trigonal MgAg₂Te₂ (P-3m1, trigonal) | r2SCAN | volume: 25.2 Å³ per atom
tetragonal Ba₂SiO₄ (barium orthosilicate) (I4/mmm, tetragonal) | r2SCAN | volume: 14.0 Å³ per atom [measured: Ba2SiO4 (Pnma): volume 15.84 Å³/atom (diffraction)]
tetragonal LaTiPt₂Ga (I-4m2, tetragonal) | r2SCAN | resistivity from phonons at 300 K (in the basal plane): 47.88 μΩ cm | resistivity from phonons at 300 K (along c): 231.5 μΩ cm | electron-phonon coupling constant λ: 0.523 | electrons' mean free path at 300 K: 2.868 nm
PbMgZn2Se2Te2 (Cm), on the lattice of PbZn2CdSe2Te2 | HSE06 (remark: doubtful: this method may have relaxed the cell to another structure than the given one) | calculated band gap: 2.04 eV
Ba2SrMn2O8 (R-3m), +0.75% biaxial strain in the (0001) plane | HSE06 | lattice constant a: 5.729 Å | lattice constant c: 20.95 Å | density: 5.022 g/cm³ | mean distance to the nearest neighbour: 1.876 Å | shortest distance from Ba to its first shell of neighbours: 2.512 Å | longest distance from Ba to its first shell of neighbours: 2.936 Å
cubic IrRhZnSi (F-43m, cubic) | PBEsol | elastic constant C44: 79.11 GPa | Drude plasma energy (mean over directions): 5.176 eV | resistivity times mean free path, ρλ (mean over directions): 13.61 10⁻¹⁶ Ω m² | Poisson's ratio (Hill average): 0.391 | longitudinal speed of sound in a polycrystal: 5.136 km/s | transverse speed of sound in a polycrystal: 2.176 km/s
trigonal HfWTiN₃ (P-3m1, trigonal) | r2SCAN+D3(BJ) | formation energy: -1.28 eV per atom
cubic TaIrSn (F-43m, cubic) | B3PW91 | calculated smallest direct gap: 2.735 eV [measured: smallest direct gap 2.4 eV (powder, diffuse reflectance)]